| compound | space group | measured | method | result |
|---|---|---|---|---|
| Fe2Rh | I4/mmm | - | r2SCAN | shear modulus μ 92 GPa; modulus of elasticity 239 GPa |
| cubic ordered CsHg₀.₅Cd₀.₅F₃ | Fm-3m | - | r2SCAN | shear modulus μ 22 GPa; modulus of elasticity 59 GPa |
| NbSbO4 | Pna21 | - | r2SCAN | shear modulus μ 43 GPa; modulus of elasticity 107 GPa |
| monoclinic NbV₃O₁₀ | P2₁ | - | r²SCAN+U | shear modulus μ 36 GPa; modulus of elasticity 78 GPa |
| LiBa3Nb2O5(BO3)2F | Amm2 | - | r2SCAN | shear modulus μ 29 GPa; modulus of elasticity 80 GPa |
| Ti2O3 | Ibca | Ti2O3 (R-3c): shear modulus 94.5 GPa | r²SCAN+U | shear modulus μ 64 GPa; modulus of elasticity 174 GPa |
| rhombohedral hafnium pyrovanadate | R-3 | HfV2O7 (Pa-3): Young's modulus 73 GPa (film, nanoindentation) | r²SCAN+U+rVV10 | shear modulus μ 29 GPa; modulus of elasticity 56 GPa |
| hexagonal TiOsP | P-62m | - | r²SCAN+rVV10 | shear modulus μ 107 GPa; modulus of elasticity 282 GPa |
| ScVCoB6 | Pbam | - | r2SCAN | shear modulus μ 213 GPa; modulus of elasticity 501 GPa |
| TaMo2S6 | Cmcm | - | r2SCAN | shear modulus μ 29 GPa; modulus of elasticity 70 GPa |
| orthorhombic calcium pyroniobate | Pna2₁ | - | r2SCAN | shear modulus μ 69 GPa; modulus of elasticity 177 GPa |
| orthorhombic Er₄Co₃B₁₆ | Pmm2 | - | r2SCAN | shear modulus μ 172 GPa; modulus of elasticity 402 GPa |
| MoO2 | P63/mmc | - | r²SCAN+D4 | shear modulus μ 58 GPa; modulus of elasticity 148 GPa |
| rhombohedral CsRbSn₂O₃ | R-3m | - | r²SCAN+rVV10 | shear modulus μ 23 GPa; modulus of elasticity 55 GPa |
| orthorhombic W₂RuB₆ | Cmcm | - | r2SCAN | shear modulus μ 259 GPa; modulus of elasticity 611 GPa |
| tetragonal Os₂Ir₃Ga₂Al₇ | P-4n2 | - | r2SCAN | shear modulus μ 93 GPa; modulus of elasticity 240 GPa |
| rhombohedral NiPdO₃ | R3c | - | r²SCAN+U | shear modulus μ 95 GPa; modulus of elasticity 248 GPa |
| La2BiV3O12 | C2/c | - | r2SCAN | shear modulus μ 47 GPa |
| Mg4VO5 | C2/m | - | r²SCAN+U | shear modulus μ 129 GPa; modulus of elasticity 310 GPa |
| rhombohedral MgHf₃B₄C₂ | R-3m | - | PBEsol | shear modulus μ 147 GPa; modulus of elasticity 356 GPa |
| trigonal nickel bromate | P3 | - | r²SCAN+U | shear modulus μ 23 GPa; modulus of elasticity 56 GPa |
| monoclinic Fe₃Ge₂O₈ | P2₁/c | - | r²SCAN+U | shear modulus μ 69 GPa; modulus of elasticity 177 GPa |
| monoclinic Cs₃Nb₂SbO₆F₆ | P2/c | - | r2SCAN | shear modulus μ 46 GPa; modulus of elasticity 115 GPa |
| trigonal Ca₄SnTe₅ | P-3m1 | - | r2SCAN | shear modulus μ 25 GPa; modulus of elasticity 62 GPa |